Simulation summary

According to HSE06, KNb3O8 (space group Cmcm) has a computed minimum vertical gap between the valence and conduction bands of 4.35 eV.
According to vdW-DF-cx, Li2PbGeS4 (space group I-42m) has a computed minimum vertical gap between the valence and conduction bands of 2.29 eV.
At the HSE06, corrected for spin-orbit coupling level, HfB2O5 (space group P21/c) shows a computed minimum vertical gap between the valence and conduction bands of 6.44 eV.
According to r2SCANh, NbTbBa2O6 (space group I4/m) (remark: 4f levels left out) has a computed minimum vertical gap between the valence and conduction bands of 4.47 eV.
According to HLE17, ZnBaOS (space group Cmcm) (on the r2SCAN structure) has a computed minimum vertical gap between the valence and conduction bands of 3.33 eV.
According to r2SCANh, In2SrAs2 (space group P6_3/mmc) has a computed minimum vertical gap between the valence and conduction bands of 0.42 eV.
Experimentally, TiMgO3 (R-3) has a band gap of 3.7 eV (geikielite). At the an optimally tuned hybrid level, ilmenite TiMgO3 (on the r2SCAN structure) shows a computed minimum vertical gap between the valence and conduction bands of 6.00 eV.
At the HSE06+D3 level, K2Mo3O10 (space group C2/c) shows a computed minimum vertical gap between the valence and conduction bands of 4.97 eV.
When ZnTm2S4 (Pnma) is measured, the band gap is 3.6 eV (olivine type). According to LDA, ZnTm2S4 (space group Pnma) (remark: 4f levels left out) has a computed minimum vertical gap between the valence and conduction bands of 2.04 eV.
At the HSE06 level, Zn2P2S6 (space group C2/m) shows a computed minimum vertical gap between the valence and conduction bands of 3.69 eV.
Experimentally, In4Te3 (Pnnm) has a band gap of 0.48 eV (In4Se3 type, orthorhombic, direct). According to r2SCAN+rVV10, corrected for spin-orbit coupling, In4Te3 (space group Pnnm) has a computed minimum vertical gap between the valence and conduction bands of 0.31 eV.
At the r2SCANh level, Pr2Te4O11 (space group C2/c) (remark: 4f levels left out) shows a computed minimum vertical gap between the valence and conduction bands of 4.81 eV.
According to B3LYP, orthorhombic Ag2SO4 (space group Fddd) has a computed minimum vertical gap between the valence and conduction bands of 3.50 eV.
At the r2SCAN, corrected for spin-orbit coupling level, Pb7O7BBr3 (space group C2/c) shows a computed minimum vertical gap between the valence and conduction bands of 2.17 eV.
Experiment gives Zn3P2S8 (P-4n2) a band gap of 3.12 eV (optical). According to an optimally tuned hybrid with spin-orbit coupling, Zn3P2S8 (space group P-4n2) (on the r2SCAN structure) has a computed minimum vertical gap between the valence and conduction bands of 4.13 eV.
Experimentally, Sb2S3 (Pnma) has a smallest direct gap of 1.72 eV (single crystal, direct, optical absorption). According to an optimally tuned hybrid with spin-orbit coupling, stibnite Sb2S3 (on the r2SCAN+rVV10 structure) has a computed minimum vertical gap between the valence and conduction bands of 1.89 eV.
According to G0W0 from HSE06, Ag2NbS8P2 (space group Pnma) (on the r2SCAN structure) has a computed minimum vertical gap between the valence and conduction bands of 3.21 eV.
Experimentally, CdSiAs2 (I-42d) has a band gap of 1.52 eV. According to r2SCAN-L, chalcopyrite CdSiAs2 (space group I-42d) has a computed minimum vertical gap between the valence and conduction bands of 0.82 eV.
Experiment gives Er2S3 (P21/m) a band gap of 2.58 eV (monoclinic, single crystal). At the an optimally tuned hybrid level, δ-Er2S3 (on the r2SCAN structure) (remark: 4f levels left out) shows a computed minimum vertical gap between the valence and conduction bands of 2.85 eV.
Experimentally, Tl2TeBr6 (P4/mnc) has an optical gap of 2.06 eV (optical). According to AM05, Tl2TeBr6 (space group P4/mnc) has a computed minimum vertical gap between the valence and conduction bands of 2.37 eV.
According to PBEsol, α-Sr3(PO4)2 (space group R-3m) has a computed minimum vertical gap between the valence and conduction bands of 5.76 eV.
According to r2SCAN0, calcite CaCO3 (space group R-3c) has a computed minimum vertical gap between the valence and conduction bands of 8.66 eV.
In experiments on Fe2O3 (R-3c), the smallest direct gap is 2.58 eV (corundum, photoelectrochemical spectral response). According to HSE06+D3, α-Fe2O3 has a computed minimum vertical gap between the valence and conduction bands of 3.44 eV.
Experimentally, Bi4GeTe7 (P-3m1) has a band gap of 0.17 eV (layered, alternating Bi2Te3 quintuple and GeBi2Te4 septuple layers, PbBi4Te7 type, single crystal, 23 K, ARPES). According to HSE06, Bi4GeTe7 (space group P-3m1) has a computed minimum vertical gap between the valence and conduction bands of 1.24 eV.